Task: estimate the DFT (PBEsol) result for Ni<sub>3</sub>Zn<sub>3</sub>Si [No. 166] (on the lattice of Ni3Zn3Ga).
Answer: total magnetic moment per atom 0.00 Bohr magnetons per atom

Q: What does DFT-LDA give for Ta<sub>2</sub>NbVS<sub>8</sub> [No. 25]?
A: The total magnetic moment per atom is 0.00 Bohr magnetons per atom.

Q: What does r2SCAN+rVV10 give for MgMnO<sub>2</sub> [No. 123] (remark: not the ground state)?
A: The total magnetic moment per atom is 1.25 Bohr magnetons per atom.

Task: estimate the DFT (PBEsol) result for Fe<sub>2</sub>CrCSn [No. 123] (-3% uniaxial strain along [001]).
Answer: total magnetic moment per atom 0.65 Bohr magnetons per atom

Task: estimate the DFT (PBEsol) result for SrIr<sub>2</sub>O<sub>6</sub> [No. 162] (+1.8% shear strain between [11-20] and [1-100]).
Answer: total magnetic moment per atom 0.03 Bohr magnetons per atom

Q: What does r2SCAN meta-GGA give for TaMnIrRh [No. 47] (remark: doubtful: it relaxed to a cell whose proportions differ from the given one's by over 8%)?
A: The total magnetic moment per atom is 0.96 Bohr magnetons per atom.

Q: What does r2SCAN+rVV10+SOC give for NbMo<sub>3</sub>Se<sub>2</sub>Te<sub>6</sub> [No. 156]?
A: The total magnetic moment per atom is 0.07 Bohr magnetons per atom.

Task: estimate the r2SCAN meta-GGA result for MnZrO3 [R-3].
Answer: total magnetic moment per atom 0.00 Bohr magnetons per atom

Q: What does vdW-DF2 give for MnCdZnO<sub>3</sub> [No. 164] (remark: not the ground state)?
A: The total magnetic moment per atom is 0.82 Bohr magnetons per atom.

Task: estimate the r2SCAN meta-GGA result for Rb2RuClBr5 [I4mm].
Answer: total magnetic moment per atom 0.22 Bohr magnetons per atom

Task: estimate the r2SCAN+D3(BJ) result for V<sub>2</sub>TeSe<sub>3</sub> [No. 164].
Answer: total magnetic moment per atom 0.39 Bohr magnetons per atom

Q: What does HSE06 hybrid DFT give for Co<sub>2</sub>GaGe [No. 225] (+4.5% biaxial strain in the (001) plane)?
A: The total magnetic moment per atom is 0.48 Bohr magnetons per atom.

Task: estimate the PBEsol+U+SOC result for Mg<sub>2</sub>ZnCu<sub>2</sub>O<sub>5</sub> [No. 44].
Answer: total magnetic moment per atom 0.20 Bohr magnetons per atom

Task: estimate the OFR2 result for VZrCrRu [P4mm] (on the lattice of TaZrCrRu) (remark: doubtful).
Answer: total magnetic moment per atom 0.16 Bohr magnetons per atom

Task: estimate the HSE06+SOC result for GdB<sub>6</sub> [No. 221].
Answer: total magnetic moment per atom 1.03 Bohr magnetons per atom

Task: estimate the sX-LDA result for NaMoCl6 [R-3] (+3% uniaxial strain along [0001]).
Answer: total magnetic moment per atom 0.12 Bohr magnetons per atom

Q: What does PBEsol+U give for AgNi2AlO4 [I-42m]?
A: The total magnetic moment per atom is 0.50 Bohr magnetons per atom.

Q: What does r2SCAN+D3(BJ)-ATM give for Cs<sub>2</sub>MoF<sub>5</sub> [No. 123] (+1.5% biaxial strain in the (001) plane) (remark: not the ground state)?
A: The total magnetic moment per atom is 0.38 Bohr magnetons per atom.

Q: What does r2SCAN meta-GGA give for GdYIr<sub>3</sub>Ga [No. 160]?
A: The total magnetic moment per atom is 1.19 Bohr magnetons per atom.

Task: estimate the r2SCAN meta-GGA result for LiMnO<sub>2</sub> [No. 13].
Answer: total magnetic moment per atom 0.00 Bohr magnetons per atom

Task: estimate the HSE06 hybrid DFT result for LaGdY<sub>2</sub>Bi<sub>2</sub> [No. 12].
Answer: total magnetic moment per atom 1.54 Bohr magnetons per atom

Task: estimate the PBE0 result for Ca<sub>2</sub>NiN<sub>2</sub> [No. 139].
Answer: total magnetic moment per atom 0.00 Bohr magnetons per atom

Task: estimate the HSE06 hybrid DFT result for Fe<sub>2</sub>Zn<sub>2</sub>OSe<sub>3</sub> [No. 21] (on the lattice of Fe2Zn2OTe3) (remark: doubtful: it relaxed to a cell whose proportions differ from the given one's by over 8%).
Answer: total magnetic moment per atom 0.00 Bohr magnetons per atom

Task: estimate the PBEsol+SOC result for MnNiO2 [Cmmm] (at 12 GPa).
Answer: total magnetic moment per atom 1.07 Bohr magnetons per atom

Task: estimate the r2SCAN meta-GGA result for Mn<sub>2</sub>AlIn [No. 123].
Answer: total magnetic moment per atom 1.71 Bohr magnetons per atom

Task: estimate the DFT-LDA result for CoPdCu<sub>2</sub>N [No. 123].
Answer: total magnetic moment per atom 0.21 Bohr magnetons per atom

Task: estimate the PBEsol+SOC result for Mn<sub>2</sub>GaSi [No. 65].
Answer: total magnetic moment per atom 0.97 Bohr magnetons per atom

Task: estimate the WC result for cubic perovskite SrFeO3 [Pm-3m] (+1.5% uniaxial strain along [001]).
Answer: total magnetic moment per atom 0.69 Bohr magnetons per atom
As measured, unstrained SrFeO3 (Pm-3m) has a saturation moment per atom of 0.7 μB (in a saturating field, 4 K, pulsed-field magnetization along [111]).

Q: What does r2SCAN meta-GGA give for Co<sub>4</sub>Pd [No. 12]?
A: The total magnetic moment per atom is 1.58 Bohr magnetons per atom.

Q: What does r2SCAN+rVV10 give for Pd7Ni [Fm-3m]?
A: The total magnetic moment per atom is 0.49 Bohr magnetons per atom.

Q: What does HSEsol give for HfRuCoZn [No. 216] (on the lattice of HfRuCoAl)?
A: The total magnetic moment per atom is 0.19 Bohr magnetons per atom.

Q: What does PBEsol0 give for CoGa<sub>2</sub>Se<sub>4</sub> [No. 121]?
A: The total magnetic moment per atom is 0.00 Bohr magnetons per atom.